Computed values

Ag2 Mn1 O7 V2 (P-42_1m, No. 113); r2SCAN+U; formation energy per atom -1.75 eV per atom
Au1 Ga12 Y4 (Im-3m, No. 229); r2SCAN meta-GGA; formation energy per atom -0.59 eV per atom
Cd1 Cl1 O3 V1 (Pnma, No. 62); HSE06 hybrid DFT; formation energy per atom -1.94 eV per atom
Ca1 Cl1 Mn1 O2 (C2/m, No. 12); r2SCAN meta-GGA; formation energy per atom -2.56 eV per atom
Pd7Ga (Fm-3m); r2SCAN meta-GGA; formation energy per atom -0.24 eV per atom
YPb2 (Cmcm); r2SCAN meta-GGA; formation energy per atom -0.51 eV per atom; vs experiment: YPb2 (phase not stated): formation enthalpy -111.7 kJ/mol (direct isoperibol calorimetry)
ZrCuSiAs-type LaZnAsO (P4/nmm); r2SCANh; formation energy per atom -2.12 eV per atom
aluminium arsenite (Pnma, No. 62); PBE0; formation energy per atom -1.93 eV per atom
β-gallium monoselenide (P6_3/mmc, No. 194); r2SCAN+rVV10; formation energy per atom -0.67 eV per atom; vs experiment: GaSe (phase not stated): formation enthalpy -38 kcal/mol (298 K)
magnesium zirconium trioxide (R-3, No. 148); r2SCAN meta-GGA; formation energy per atom -3.36 eV per atom
double perovskite strontium aluminum niobate; r2SCAN0; formation energy per atom -3.33 eV per atom
B3 Fe5 (I4/mcm, No. 140); r2SCAN meta-GGA; formation energy per atom -0.24 eV per atom
Ag3BO3 (R32); r2SCAN meta-GGA; formation energy per atom -0.97 eV per atom
Ag1 O2 Pt1 (P2/m, No. 10); HSE06 hybrid DFT; formation energy per atom -0.34 eV per atom
tetragonal perovskite sodium metatantalate; r2SCAN+rVV10; formation energy per atom -2.94 eV per atom; vs experiment: NaTaO3 (orthorhombic perovskite, Pnma): formation enthalpy -1378 kJ/mol (powder, 298 K, oxide melt solution calorimetry with thermochemical cycle)
lithium aluminum ditelluride (I-42d, No. 122); HSE06+D3; formation energy per atom -0.80 eV per atom
Be1 Hg1 Se2 (I-42d, No. 122); r2SCANh; formation energy per atom -0.60 eV per atom
Al2 Ca1 O7 Sb2 (R-3, No. 148); HSE06 hybrid DFT; formation energy per atom -2.38 eV per atom
LiNbO3-type magnesium metastannate; HSE06 hybrid DFT; formation energy per atom -2.13 eV per atom
C14 VBe2; r2SCAN meta-GGA; formation energy per atom -0.25 eV per atom
Ge1 La1 Pd2 Sb1 (P4/nmm, No. 129); r2SCAN+rVV10; formation energy per atom -0.88 eV per atom
Mg2 N3 P1 (Cmc2_1, No. 36); r2SCAN meta-GGA; formation energy per atom -1.12 eV per atom
Sr2Bi2O5 (P21/m); r2SCAN meta-GGA; formation energy per atom -2.13 eV per atom
F3 Ga1 H6 N2 (C2/m, No. 12); r2SCAN+D4; formation energy per atom -1.31 eV per atom